DFT results

According to DFT-r2SCAN, CdNa2Ge2S6 (Cc) has a calculated least direct gap of 2.77 eV.

In the lab, CdSiAs2 (I-42d) shows a band gap of 1.55 eV (chalcopyrite, 298 K, direct). According to HSEsol, chalcopyrite CdSiAs2 (I-42d) has a calculated least direct gap of 1.54 eV.

As measured, Bi4Pb7Se13 (C2/m) has a band gap of 0.29 eV (monoclinic). According to rev-vdW-DF2, Bi4Pb7Se13 (C2/m) has a calculated least direct gap of 0.51 eV.

In experiments on W2ZrO8 (P213), the band gap is 4.0 eV (powder). At the DFT-PBEsol level, cubic W2ZrO8 (P213) shows a calculated least direct gap of 3.70 eV.

In experiments on MoO3 (orthorhombic alpha-MoO3, Pnma), the smallest direct gap is 3.2 eV (nanostructure, diffuse reflectance spectroscopy). At the QSGW level, molybdite (MoO3) (geometry: r2SCAN-rVV10) shows a calculated least direct gap of 5.58 eV.

As measured, Ag5IO6 (R-3c) has a band gap of 1.4 eV (optical). According to HSE06, corrected for spin-orbit coupling, Ag5IO6 (R-3c) has a calculated least direct gap of 1.18 eV.

At the r²SCAN+D3 level, HgSO4 (Pmn21) shows a calculated least direct gap of 2.51 eV.

Experiment gives As2S3 (phase not stated) a smallest direct gap of 2.9 eV (single crystal, optical absorption and reflectivity). At the optB88-vdW level, orpiment (As2S3) (P21/c) shows a calculated least direct gap of 1.94 eV.